compound	space group	case	experiment	method	remark	maximum local spin moment [Bohr magnetons]
Bi2 K3 O9 V1	P4/mmm, no. 123	-	-	PBEsol	-	0.152
layered Li2MnO3	-	uniaxially strained by +1.5% along [100]	unstrained Li2MnO3 (C2/m): ordered moment 2.296 μB (single crystal, for Mn, 10 K, single-crystal neutron diffraction)	PW91	not the ground state	2.699
Cr1 Fe3 O6	R3, no. 146	(0001)-plane biaxial strain: +2%, cell clamped out of plane	-	PBEsol	-	3.689
Mn1 S1	Cmc21, no. 36	-	Mn1 S1 (α, Fm-3m): ordered moment 5 μB (for Mn, low temperature, neutron diffraction)	TASK	-	4.268